First-principles data

Crystal & Symmetry & Case & expt. & Method & Remark & Result \\
\hline
Na2Cu4S3 & C2/m & - & a = 15.63, b = 3.86, c = 10.33 Å (diffraction, on the paper's own axes) & PBEsol & - & lattice constant a 15.97 Å; lattice constant b 3.758 Å; lattice constant c 10.11 Å; β of the conventional cell 108.0 ° \\
In4N3Cl3 (010) & Cm & 7.6 Å thick & - & PBEsol & - & mean distance to the nearest neighbour 2.206 Å; distance between the film's outermost nuclei 9.204 Å; shortest distance between two atoms 2.053 Å \\
TiS2 & P-3m1 & two-dimensional crystal, 4 monolayers & - & r2SCAN & - & work function 5.92 eV \\
Cd2AsCl & P3m1 & (11-20) surface, 9.0 Å film & - & PBE & - & surface energy 0.10 J/m² \\
L21 Co2ZnGe (110) & - & 8.0 Å thick & - & LDA (VWN) & - & density of states within about 0.2 eV of the Fermi level 0.822 states/eV per atom \\
In2NAs & R3m & Sn_In defect (3-fold site), sublattice concentration 1/14 & - & PBEsol & - & substitution energy 0.49 eV \\
WMoN2 & Pmc21 & Nb substituting for Mo, 1 in 8 & - & r2SCAN & - & density of states within about 0.4 eV of the Fermi level 0.364 states/eV per atom \\
MgCdZnO3 & P3m1 & (11-20) surface, 7.9 Å film & - & LDA & - & ionization potential 5.54 eV \\
NaHFCl (11-20) & R3m & 8.1 Å thick & - & PBE0@PBE & - & electron affinity 1.66 eV \\
Al3PN2 (110) & Cmc21 & 5.0 Å thick & - & PBE+D3(BJ) & doubtful: it includes the strain energy of another functional's geometry & surface energy 1.58 J/m² \\
Mg3Sn & P63/mmc & - & - & LDA & - & lattice constant a 6.196 Å; lattice constant c 5.130 Å; density 3.732 g/cm³; mean distance to the nearest neighbour 3.090 Å; shortest distance between two atoms 3.087 Å \\
TaCu (10-10) & R-3m & 4.0 Å thick & - & PBEsol & - & calculated band gap 0.00 eV \\
WSi3C4 & P-43m & - & - & PET-OMat-S (machine-learned potential) & - & shear modulus (Hill average) 99.29 GPa; Young's modulus (Hill average) 255.5 GPa; highest zone-centre vibration of the computed cell 794.6 cm⁻¹; energy of mixing from SiC and WC in the F-43m structure 274.4 meV/atom; Poisson's ratio (Hill average) 0.287; longitudinal speed of sound in a polycrystal 7.570 km/s \\
Pt4SiGe3 & Pm & - & - & r²SCAN+SOC & - & density of states within about 0.4 eV of the Fermi level 0.248 states/eV per atom \\
cuprostibite (Cu2Sb) & - & Ge_Sb defect, sublattice concentration 1/8 & - & PBEsol & - & density of states within about 0.4 eV of the Fermi level 0.295 states/eV per atom \\
BiSb3S3Te3 & - & neutral S vacancy (next to 1 Bi and 2 Sb) in a sheet, 20-atom cell, from the pure elements & - & PET-OMat-S+D3(BJ) (machine-learned potential) & - & formation energy 1.33 eV \\
GeSiO4 & Pc & (010) surface, 21.2 Å film & - & PBEsol & - & calculated smallest direct gap 2.928 eV \\
Sn2CGe & R3m & Sn_Ge^{0} defect, 28 atoms/cell & - & PBEsol & - & mean outward shift of the defect site's first shell of neighbours 0.116 Å; largest shift of a host atom 0.146 Å \\
InGa4PSb4 (010) & Cm & 6.4 Å thick & - & PBEsol+D3(BJ) & - & ionization potential 4.66 eV \\
L12 PtFe3 (111) & Pm-3m & 4.3 Å thick & - & PBE & - & work function 4.76 eV \\
CaF2-type NiSi2 (110) & - & 17.3 Å thick & - & r2SCAN & - & calculated band gap 0.00 eV \\
Mo2Se3Te & Pmc21 & two-dimensional crystal, 2 monolayers & - & PET-MAD-S 1.6+D3(BJ) (machine-learned potential) & - & cleavage energy 0.45 J/m² \\
fluorite-type PtAl2 (111) & - & 13.6 Å thick & - & PBEsol & - & surface energy 1.31 J/m² \\
2H-BaMnO3 & P63/mmc & - & volume = 13.54 Å³/atom (diffraction) & PBEsol & - & volume 13.3 Å³ per atom \\
HfSnS2Se2 & Pm & - & - & optB88-vdW & doubtful: it includes the strain energy of another functional's geometry & formation energy -0.93 eV per atom \\
SnGeSi4N8 & Pm & V_Si^{0} defect (site 1 of 4), 28 atoms/cell & - & PBEsol & - & mean outward shift of the defect site's first shell of neighbours 0.239 Å; largest shift of a host atom 0.646 Å \\
Zn5S3SeTe (100) & Imm2 & 3.9 Å thick & - & PBEsol & - & ionization potential 5.08 eV \\
rhombohedral GeTe & - & Ga_Ge defect, sublattice concentration 1/16 & - & MACE-MPA-0 (machine-learned potential) & - & substitution energy -0.25 eV \\
Pt4GeSi & C2/m & Pt_Si^{0} defect, 24 atoms/cell & - & r2SCAN & - & density of states within about 0.4 eV of the Fermi level 0.365 states/eV per atom \\
In3Ga2AlP6 & C2 & - & - & HSE06@PBE & - & calculated band gap 2.01 eV \\
chalcopyrite CuInTe2 (110) & - & 8.7 Å thick & - & PBEsol & - & mean distance to the nearest neighbour 2.584 Å; distance between the film's outermost nuclei 7.076 Å; shortest distance between two atoms 2.489 Å \\
graphite (C) & P63/mmc & sheet, 4 layers & C (monolayer graphene, P63/mmc): work function = 4.62 eV (monolayer, photoemission low kinetic energy cutoff) & HSE06 & doubtful: the step to a band edge, which was taken from another method's bands, may not hold here & work function 4.40 eV \\